Simulation summary

- wurtzite ZnO (space group P63mc): SCAN+rVV10 volume per atom 12 Å3/atom [experimental value: volume = 11.80 Å³/atom (diffraction)]
- Te2Se (space group P6_3mc), input geometry: Cmc2_1, No. 36: DFT-LDA volume per atom 28 Å3/atom
- ordered Mg0.375Hg0.625S (space group R3m): r²SCAN volume per atom 25 Å3/atom
- GeBi2Se2Te2 (space group R-3m): GGA-PBEsol volume per atom 27 Å3/atom
- CeV2 (space group P6/mmm): DFT-LDA volume per atom 18 Å3/atom
- Hf5RhRu4 (space group P4/mmm), +1% isotropic strain within the (001) plane: PET-OMat-S (machine-learned potential) volume per atom 17 Å3/atom
- γ-Ti3O5, -3.6% [100] uniaxial strain: GFN1-xTB (tight binding) volume per atom 9 Å3/atom [experimental value: unstrained Ti3O5 (C2/c): volume = 10.68 Å³/atom (300 K, diffraction)]
- Cd2Al2Se3Te2 (space group P-3m1), +1.5% isotropic strain within the (0001) plane: rev-vdW-DF2 volume per atom 28 Å3/atom
- CsMnBr3 (space group P6_3/mmc), -2% isotropic strain within the (0001) plane: GGA-PBEsol (remark: not the ground state) volume per atom 30 Å3/atom [experimental value: unstrained CsMnBr3 (P63/mmc): volume = 32.76 Å³/atom (diffraction)]
- Be2BO3H (space group R-3c), -3% isotropic strain within the (0001) plane: PET-OMat-S+D3(BJ) (machine-learned potential) volume per atom 9 Å3/atom
- NaTlZn2P2 (space group P-3m1): r²SCAN volume per atom 22 Å3/atom
- BeCu2GeO4 (space group I-4): SevenNet-0 (machine-learned potential) volume per atom 11 Å3/atom
- Mg3Pt3Zn2 (space group Immm), +0.5% isotropic strain within the (001) plane: SevenNet-0 (machine-learned potential) volume per atom 16 Å3/atom
- K2NiF4-type Ba2SnO4: HSE volume per atom 16 Å3/atom [experimental value: volume = 16.17 Å³/atom (diffraction)]
- UCoAl4 (space group P-62m), +2% [0001] uniaxial strain: GGA-PBEsol volume per atom 16 Å3/atom [experimental value: unstrained UCoAl4 (P-62m): volume = 16.61 Å³/atom (293 K, diffraction)]
- ZrGe (space group Pnma), at 4 GPa: SCAN volume per atom 18 Å3/atom